Computed values

Calculations on Te3SeO8 (P-1) with DFT-HSE06 yield an electronic permittivity of 4.48, a refractive index of 2.12, a birefringence of 0.115, a reflectance below the gap of 0.128 and an electronic polarisability of 22.4 Å³ per formula unit. With DFT-HSE06, we obtain for orthorhombic EuAl₂S₄ (Cccm) an electronic permittivity of 4.49, a refractive index of 2.12, a birefringence of 0.072, a reflectance below the gap of 0.129 and an electronic polarisability of 20.8 Å³ per formula unit. Calculations on trigonal Tl₃V₅O₁₄ (P31m) with DFT-HSE06 yield an electronic permittivity of 4.52, a refractive index of 2.13, a birefringence of 0.268, a reflectance below the gap of 0.130 and an electronic polarisability of 43.6 Å³ per formula unit. Calculations on monoclinic BaCu₂SnS₄ (C2) with DFT-r2SCAN yield an electronic permittivity of 6.50, an ionic permittivity of 3.90, a refractive index of 2.55, a birefringence of 0.533, a reflectance below the gap of 0.191 and an electronic polarisability of 29.9 Å³ per formula unit. Experimentally, BaCu2SnS4 (trigonal P31) has an electronic permittivity of 4.8 (film, spectroscopic ellipsometry).